γ-TiCu [P4/nmm] by r2SCAN meta-GGA → cell volume per atom 14.1 Å³ per atom; vs expt.: volume = 14.22 Å³/atom (diffraction)
moissanite-6H (SiC), P63mc configuration 1 prior to optimization by GGA-PBEsol → cell volume per atom 10.4 Å³ per atom; vs expt.: volume = 10.36 Å³/atom (6-layer polytype, diffraction)
tetragonal GaAl2N3 [I-4m2] by r2SCAN meta-GGA → cell volume per atom 10.7 Å³ per atom
gray antimony (Sb), under an applied pressure of 1 GPa by DFT-LDA → cell volume per atom 28.3 Å³ per atom; vs expt.: Sb (R-3m) at ambient pressure: volume = 30.21 Å³/atom (299 K, diffraction)
CsCl-type ScCd by PET-OMAD-S (machine-learned potential) → cell volume per atom 21.1 Å³ per atom
tetragonal Sc2InN3 [I4/mmm], +0.75% (001) biaxial strain by GGA-PBEsol → cell volume per atom 11.8 Å³ per atom
hexagonal close-packed Ag, +2% uniaxial deformation along [1-100] by GGA-PBEsol → cell volume per atom 16.8 Å³ per atom; vs expt.: unstrained Ag (P63/mmc): volume = 17.81 Å³/atom (diffraction)
tetragonal TiAgCu2 [I-4m2] by EAM (force field) (remark: doubtful: it relaxed to a cell whose proportions differ from the given one's by over 8%) → cell volume per atom 15.1 Å³ per atom